[DFT-PBEsol] Mg3ZnO4 (space group Pmmm), -3% uniaxial strain along [010]: cell volume per atom = 9.3 Å³/atom
[DFT-PBEsol] tetragonal NiRhSc2 (space group P4/mmm, No. 123): unit-cell parameter a = 3.149 Å, cell length c = 6.341 Å, density = 6.643 g/cm^3, average nearest-neighbor distance ⟨d_NN⟩ = 2.725 Å
[DFT-PBEsol] Bi4Te3O4 (space group Amm2): ΔE_f = -0.76 eV atom⁻¹
[DFT-PBEsol] orthorhombic CuCsSe (space group Cmcm, No. 63), ε_[100] = -2.4%, uniaxial (remark: without LO-TO splitting): highest optical phonon frequency at Γ = 338 1/cm
[DFT-PBEsol] orthorhombic CuLu2O4 (space group Cmce, No. 64) (remark: without LO-TO splitting): highest optical phonon frequency at Γ = 696 1/cm
[DFT-PBEsol] hexagonal AlB2 (aluminium diboride) (space group P6/mmm, No. 191): cell volume per atom = 8.5 Å³/atom
[HSE12s] Al4PAs2Sb (space group R3m), at 6 GPa: computed energy band gap = 0.69 eV
[MS2] cubic RuNb2Ti (space group F-43m, No. 216), at 9 GPa: density of states within about 0.2 eV of the Fermi energy = 0.921 states/eV per atom, Fermi velocity averaged over the Fermi surface = 4.566 10⁵ m/s
[DFT-r2SCAN] rhombohedral SrB2PtO6 (space group R-3, No. 148), at 6 GPa (remark: without LO-TO splitting): highest optical phonon frequency at Γ = 1309 1/cm
[SCAN] trigonal PbGe12Si3 (space group P3m1, No. 156): cell volume per atom = 23.2 Å³/atom
[DFT-r2SCAN] La6Sb3Se2S (space group C2/m), +3% uniaxial strain along [010]: cell volume per atom = 32.4 Å³/atom
[DFT (LDA)] orthorhombic Ni4Pt2FeMn (space group C222, No. 21): density of states within about 0.4 eV of the Fermi energy = 1.323 states/eV per atom, spin polarization ratio near the Fermi energy = -11.80 %, highest spin moment of any atom = 3.156 Bohr magnetons
[DFT-r2SCAN] rhombohedral AgCsCl2 (space group R-3m, No. 166): computed minimum direct band gap = 4.415 eV
[PET-MAD-S 1.6 (machine-learned potential)] rhombohedral AlIrMo3Ti3 (space group R3, No. 146): cell volume per atom = 15.4 Å³/atom
[LAK] KLiSeO4 (space group F-43m): computed energy band gap = 4.38 eV
[DFT (LDA)] orthorhombic FeW3 (space group Cmmm, No. 65): magnetic moment = 0.47 Bohr magnetons per atom
[rVV10] rhombohedral V2CSe2 (space group R-3m, No. 166) (remark: without LO-TO splitting): highest optical phonon frequency at Γ = 577 1/cm
[MACE-MPA-0 (machine-learned potential)] monoclinic Cu3AsS2Se2 (space group C2, No. 5) (remark: without LO-TO splitting): highest optical phonon frequency at Γ = 270 1/cm
[DFT-HSE06] hexagonal Ga2Ni4TiY (space group P-6m2, No. 187): ΔE_f = -0.54 eV atom⁻¹
[rev-vdW-DF2] WSSe (space group R3m), at 2 GPa: cell volume per atom = 18.4 Å³/atom
[DFT-HSE06] trigonal Cu2MgSrGe2 (space group P-3m1, No. 164): density of states within about 0.2 eV of the Fermi energy = 0.377 states/eV per atom
[DFT (LDA)] orthorhombic Cd2Mg2SeTe3 (space group Fmm2, No. 42): cell volume per atom = 31.6 Å³/atom
[PET-OMat-S (machine-learned potential)] hexagonal TaB2 (tantalum diboride) (space group P6_3/mmc, No. 194): Voigt–Reuss–Hill shear modulus = 200.3 GPa, Young's modulus (Voigt–Reuss–Hill average) = 480.2 GPa, elastic tensor component C11 = 502.5 GPa, elastic tensor component C12 = 87.69 GPa, elastic tensor component C13 = 178.3 GPa, elastic tensor component C33 = 507.0 GPa; vs expt.: TaB2 (P6/mmm): shear modulus 228 GPa (powder), Young's modulus 551 GPa
[DFT-PBEsol] rhombohedral ZnCuBa2 (space group R3m, No. 160), at 3 GPa: lowest q = 0 optical phonon frequency ν_opt (minus sign if imaginary) = 58.62 1/cm
[HSEsol+SOC] tetragonal Li2K2STe (space group P4mm, No. 99): highest zone-center phonon frequency of the computed cell = 409.8 1/cm
[N12] tetragonal CuMg4Si (space group I422, No. 97): density of states within about 0.2 eV of the Fermi energy = 0.349 states/eV per atom
[DFT-HSE06] orthorhombic In4P3Sb (space group Pmm2, No. 25), keeping the In4As3Sb lattice: computed energy band gap = 0.19 eV
[OFR2] orthorhombic Ti2Zr2CN (space group Cmmm, No. 65): cell volume per atom = 14.4 Å³/atom
[DFT-r2SCAN] PbNbP2O8 (space group C2/m): cell volume per atom = 13.9 Å³/atom
[DFT-HSE06] tetragonal Al3Ni2Mn (space group P4/mmm, No. 123) (remark: doubtful; without LO-TO splitting): highest optical phonon frequency at Γ = 344 1/cm
[WC] tetragonal Pt2TaScCa (space group I-4m2, No. 119): cell volume per atom = 21.3 Å³/atom
[DFT-PBEsol] cubic KCsBr2 (space group Fm-3m, No. 225), keeping the RbKBr2 lattice (remark: without LO-TO splitting): highest optical phonon frequency at Γ = 94 1/cm